crystal  space group  system  method  result  lab value
ordered Ta<sub>0.5</sub>Nb<sub>0.5</sub>C  Pmmn  same cell size and shape as TaNbN<sub>2</sub>  WC  electronic DOS in a window of about ±0.2 eV centered on the Fermi energy 0.317 states/eV per atom  -
cobalt  Fd-3m  -  PBE+rVV10L  electronic DOS in a window of about ±0.2 eV centered on the Fermi energy 1.152 states/eV per atom; near-E<sub>F</sub> spin polarization -74.71 %; maximum spin magnetic moment on a single atom 1.815 μ_B  Co (P63/mmc): ordered moment = 1.71 μB (powder, for Co)
Mo1 Se4 Sn1  P-6m2  -  rev-vdW-DF2  electronic DOS in a window of about ±0.2 eV centered on the Fermi energy 0.328 states/eV per atom  -
Se5 V2  I4/mmm  pressure: 1.5 GPa  DFT-LDA  electronic DOS in a window of about ±0.2 eV centered on the Fermi energy 0.755 states/eV per atom  -